DFT results

Compound  Symmetry  System  Theory  Remark  Result  measured
RuRhNiAl3  P4mm, No. 99  -  LDA  -  volume 12 Å³ per atom  -
LiSe8  P-1  -  rVV10  -  density of states within about 0.2 eV of the Fermi level 0.237 states/eV per atom; shear modulus (Hill average) 7.39 GPa; Young's modulus (Hill average) 19.73 GPa; Poisson's ratio (Hill average) 0.334  -
CaMgSi2Al  I-4m2, No. 119  fixed CaMgGa2Al cell  r2SCAN+D3(BJ)  -  density of states within about 0.2 eV of the Fermi level 0.348 states/eV per atom  -
Ni4AuSn3  P4/mmm, No. 123  -  r2SCAN+rVV10  -  formation energy 0.0 eV per atom  -
CuIn2PS2  I-4m2, No. 119  -  PBEsol  -  formation energy -0.4 eV per atom  -
Ga2Al2PSbAs2  Fmm2, No. 42  -  r2SCAN  -  theoretical band gap 1.1 eV  -
anti-CdCl2-type Y2C  -  -1.6% equibiaxial strain in (0001)  HSE06  -  density of states within about 0.2 eV of the Fermi level 0.596 states/eV per atom; mean Fermi velocity 2.555 10⁵ m/s; energy relative to the unstrained cell 7.632 meV/atom; mean in-plane stress, positive in tension -3.306 GPa  -
Cu2VTeS3  Cm, No. 8  +1.5% equibiaxial strain in (001)  r2SCAN+D3(BJ)  -  longest distance from Te to its first shell of neighbours 2.558 Å; strain normal to the (001) plane -1.573 %  -
Ca2PdZn2  Immm, No. 71  -  PBEsol  -  volume 21 Å³ per atom  -
Ga2Al2As3Sb  Cmm2, No. 35  +3% strain along [010], no Poisson relaxation  HSE06  -  theoretical smallest direct gap 0.926 eV; energy relative to the unstrained cell 8.464 meV/atom; uniaxial stress, positive in tension 3.603 GPa  -
HfTa2V3C6  P4mm, No. 99  -  r2SCAN  -  formation energy -0.6 eV per atom  -
NbRuGe  P-6m2, No. 187  -  PET-MAD-S 1.6 (machine-learned potential)  -  bulk modulus 190 GPa  -
InGa4AlP6  P3m1, No. 156  -  r2SCAN  -  mean electron effective mass 0.20 electron masses  -
ZnSiN2  I-42d, No. 122  under 4.5 GPa  PET-MAD-S 1.6+D3(BJ) (machine-learned potential)  -  volume 10 Å³ per atom  -
NbIr  P4/mmm  -1.5% uniaxial strain along [100], other dimensions held  HSE06  -  theoretical band gap 0.0 eV  unstrained NbIr (phase not stated): band gap 0 eV (a metal, no gap)
thortveitite-type In2Ge2O7  C2/m, No. 12  -  MACE-MPA-0 (machine-learned potential)  -  volume 13 Å³ per atom  volume 12.73 Å³/atom (300 K, diffraction)
Ba2LaNbO6  C2/m, No. 12  -1% strain applied along the [100] axis  HSE06  -  longest distance from La to its first shell of neighbours 2.385 Å; mean transverse strain 0.295 %  -
NiRu  Pm-3m, No. 221  fixed NiMn cell  HISS  -  net magnetic moment 1.6 μB per atom  -
Li3Sb  Fm-3m  -  r2SCAN  -  volume 17 Å³ per atom  volume 17.64 Å³/atom (diffraction)
RbCO3  R-3c, No. 167  -1.2% equibiaxial strain in (11-20)  r2SCAN  -  volume 20 Å³ per atom  unstrained RbCO3 (P21/c): volume 15.37 Å³/atom (diffraction)
Al3N2Sb  P3m1, No. 156  -  PBEsol+D3(BJ)  -  volume 15 Å³ per atom  -
RhAl  P42/mmc  -  optPBE-vdW  -  density of states within about 0.2 eV of the Fermi level 0.695 states/eV per atom  -
Cs3CdH5  I4/mcm  -  r2SCAN+D4  -  volume 24 Å³ per atom  -
Ca2P2O7  C2/m, No. 12  -  r2SCAN  without LO-TO splitting  highest zone-center phonon frequency 1106 cm⁻¹  -
Mg3Zn2Se5  I-4m2, No. 119  +3% strain applied along the [110] axis  HSE06  -  theoretical smallest direct gap 2.906 eV  -
Mg4Pd3AuAl2  C2, No. 5  -  r2SCAN  -  density of states within about 0.4 eV of the Fermi level 0.340 states/eV per atom; highest zone-centre vibration of the computed cell 390.6 cm⁻¹; energy of mixing from Mg2Pd2Al and Mg2Au2Al in the Immm structure -9.406 meV/atom  -
CdTlAsSe  R3m  -  PBE0  -  theoretical band gap 0.4 eV  -
MgZn3Se2Te2  P3m1, No. 156  -  r2SCAN  -  volume 27 Å³ per atom  -
Zr3MoN4  Pmm2, No. 25  -  PET-OMat-S (machine-learned potential)  -  lowest optical phonon at the zone centre (negative if imaginary) 142.6 cm⁻¹  -
Sr6SSe3Te2  C2/m, No. 12  -  PET-OMAD-S+D3(BJ) (machine-learned potential)  -  formation energy -2.0 eV per atom  -
HgAlInSe4  I-4, No. 82  -  PBEsol  -  hole mass (harmonic mean over directions) 0.230 m_e; shear modulus (Hill average) 16.36 GPa; Young's modulus (Hill average) 41.97 GPa; elastic constant C11 46.21 GPa; elastic constant C12 20.66 GPa; elastic constant C13 27.87 GPa  -
CaSnN2  P4/nmm, No. 129  -  PET-MAD-S 1.6 (machine-learned potential)  -  lowest optical phonon at the zone centre (negative if imaginary) 79.65 cm⁻¹  -